compound	space group	system	theory	remark	result	experiment
chalcopyrite BeSnAs2	I-42d	-	r²SCAN	-	lattice thermal conductivity in its best direction at 300 K by the Boltzmann equation in r2SCAN 26.69 W/(m K)	-
Ac3Se2Sn	C2/c, monoclinic	(1 0 -1) surface	r²SCAN+rVV10	-	surface energy 0.68 J/m2	-
InKTe2	I4/mcm, tetragonal	-	r²SCAN	-	density 4.83 g/cm³; energy above competing phases -74 meV/atom; cohesive energy 2.84 eV/atom	-
rock-salt tin arsenide	-	-	r²SCAN	-	volume 23.8 Å³/atom	-
Y12Pd6Al	Im-3	(111) surface	r²SCAN	-	work function 3.29 eV	-
Gd4Mo4O11	Pbam, orthorhombic	-	derived from displacements and Berry phases for the dielectric response (r²SCAN+U)	-	mean frequency of the polar vibrations 154 cm⁻¹	-
BaAgTeF	P4/nmm	-	r²SCAN+rVV10	-	volume 24.6 Å³/atom	-
Ag3Ga3S8Si	P-4, tetragonal	-	HSE06	-	calculated band gap 2.85 eV	-
As4Si3	P-43m, cubic	-	evGW0 from r²SCAN	-	least direct gap by evGW0 1.20 eV	-
braunite (Mn7O12Si)	-	-	r²SCAN	-	volume 10.4 Å³/atom	volume 10.38 Å³/atom (diffraction)
Hf3Si4Zr2	P4_12_12, tetragonal	-	r²SCAN	-	magnetic moment 0.00 μB/atom	-
Ge3Y5	P6_3/mcm, hexagonal	-	r²SCAN, harmonic	-	lowest optical phonon at Γ (negative if imaginary) by r2SCAN 36 cm⁻¹; highest phonon at Γ without the LO shift by r2SCAN 211 cm⁻¹; lowest phonon among the waves that double the cell (negative if imaginary) by r2SCAN 43 cm⁻¹; most imaginary phonon (negative, or 0 if there is none) by r2SCAN 0 cm⁻¹; top of the phonon spectrum by r2SCAN 215 cm⁻¹; mean phonon frequency by r2SCAN 135 cm⁻¹	-
Rb4TeO5	I4	-	r²SCAN	-	density 4.47 g/cm³; energy above competing phases 15 meV/atom; cohesive energy 3.49 eV/atom	-
I4Sr	P-1, triclinic	-	r²SCAN	-	volume 45.1 Å³/atom	-
In3Se	R-3m	-	r²SCAN+rVV10, from the optical spectrum	-	plasma energy of the free electrons 5.85 eV	-
titanium tin carbide MAX phase	-	(0001) surface	r²SCAN	-	surface energy 1.81 J/m2	-
ordered Mg0.8Zn0.2Se	R3m, rhombohedral	-	r²SCAN	-	volume 25.6 Å³/atom	-
SbTe4Th5	I4/m, tetragonal	-	r²SCAN+rVV10	-	formation energy -1.17 eV/atom	-
calcium orthostannate (Ca2SnO4)	Pbam, orthorhombic	-	HSE06	-	calculated band gap 4.49 eV	band gap 5.05 eV
ITaTe4	P-1, triclinic	-	r²SCAN	-	calculated Kane energy of the transition across the least direct gap 0.14 eV	-
Ni5TaZn2	P4/mmm, tetragonal	-	r²SCAN	-	shear modulus 80 GPa; Young's modulus 211 GPa	-
MnZn5Zr6	Immm, orthorhombic	-	r²SCAN	-	volume 18.0 Å³/atom	-
Ag2ZnIn2S5	C2221	-	HSE06	-	calculated band gap 1.72 eV	-
Ca3Mn2O7	Cmc2_1, orthorhombic	temperature: 300, grain: 50, mass of: Ca, mass: 87.6	Boltzmann equation in the hybrid HSE06, with Ca's mass set to 87.6	without scattering by spins	mean lattice thermal conductivity at 300 K by the Boltzmann equation in HSE06, with one element's mass changed 3.99 W/(m K); lattice thermal conductivity in its best direction at 300 K by the Boltzmann equation in HSE06, with one element's mass changed 4.37 W/(m K); lattice thermal conductivity in its worst direction at 300 K by the Boltzmann equation in HSE06, with one element's mass changed 3.65 W/(m K); ratio of the best direction's lattice thermal conductivity to the worst's at 300 K by the Boltzmann equation in HSE06, with one element's mass changed 1.20; mean lattice thermal conductivity with one isotope of each element at 300 K by the Boltzmann equation in HSE06, with one element's mass changed 4.01 W/(m K); lattice thermal conductivity along a at 300 K by the Boltzmann equation in HSE06, with one element's mass changed 3.65 W/(m K)	-
Hf2Te	C2/m, monoclinic	-	vdW-DF-cx	-	volume 23.3 Å³/atom	-
AsSe2	C2, monoclinic	-	r²SCANh	-	calculated band gap 2.03 eV	-
Sr3Zn2P4	C2/m	-	r²SCAN+rVV10	-	shear modulus 39 GPa; Young's modulus 97 GPa	-
Ge2HfO6	P4_2/mnm, tetragonal	-	HSE06	-	calculated least direct gap 4.46 eV; calculated band gap with spin-orbit coupling 4.46 eV; density 7.47 g/cm³; energy above competing phases 102 meV/atom	-
IrMg3O6	R-3, rhombohedral	-	HSE06, on the structure from r²SCAN	-	electronic permittivity 5.09	-
ordered Hg0.5Zn0.5Te	I-42d, tetragonal	-	strained cells' stresses (r²SCAN+rVV10)	-	longitudinal modulus, as AMSET was given it 73 GPa	-
antifluorite magnesium germanide	Fm-3m, cubic	-	Slack's formula on r²SCAN's elastic constants	-	lattice thermal conductivity at 300 K by Slack's formula 48.4 W/(m K)	thermal conductivity 6.6 W/(m K) (300 K)
Bi2NiZr6	P-62m, hexagonal	-	r²SCAN	-	formation energy -0.44 eV/atom	-